Computed values

Formula & Space group & Case & Method & Result & observed \\
\hline
rhombohedral In$_{3}$Ga$_{4}$P$_{4}$As$_{3}$ & R3m, #160 & - & GFN1-xTB (tight binding) & VRH shear modulus G 14.92 GPa; Young's modulus (Voigt–Reuss–Hill average) 41.53 GPa; stiffness matrix element C11 97.58 GPa; stiffness matrix element C12 44.55 GPa; stiffness matrix element C13 41.20 GPa; stiffness matrix element C33 127.5 GPa & - \\
Heusler MnCo$_{2}$Sb & - & - & LDA & calculated band gap 0.00 eV & - \\
tetragonal ScSeF & P4/nmm, #129 & - & LDA & orientationally averaged effective hole mass (harmonic average) 0.448 mₑ & - \\
rhombohedral InGaS$_{2}$ & R3m, #160 & +0.5% uniaxial strain along [0001] & LDA & mean atomic volume 22.8 Å3/atom & - \\
CuTiSn & P63mc & - & GGA-PBEsol & electrical resistivity at 300 K 45.5 μΩ cm & - \\
tetragonal NbSiAs & P4/nmm, #129 & -1% biaxial strain in the (110) plane & r²SCAN & mean atomic volume 15.9 Å3/atom & unstrained NbSiAs (P4/nmm): volume = 16.04 Å³/atom (diffraction) \\
rhombohedral Mg$_{2}$Pb$_{3}$S$_{5}$ & R-3m, #166 & -1% uniaxial strain along [1-100] & r²SCAN & calculated band gap 0.43 eV & - \\
cubic ZrOsIrAl & F-43m, #216 & - & B3LYP & calculated band gap 1.28 eV & - \\
Sr2Au2ZnSi5 & Amm2 & - & GGA-PBEsol & mean density of states in a window of roughly ±0.2 eV centred on E$_{F}$ 0.364 states/eV per atom & - \\
cubic In$_{2}$Si$_{2}$O$_{7}$ & Fd-3m, #227 & - & r2SCAN0+SOC & calculated minimum direct energy gap 5.604 eV & - \\
Ga2AlAs3 & I-4m2 & -1% biaxial strain in the (001) plane & GFN1-xTB (tight binding) & mean atomic volume 23.0 Å3/atom & - \\
tetragonal TiNb$_{5}$Sb$_{2}$ & P-4m2, #115 & - & MACE-MPA-0 (machine-learned potential) & formation energy -0.33 eV atom⁻¹ & - \\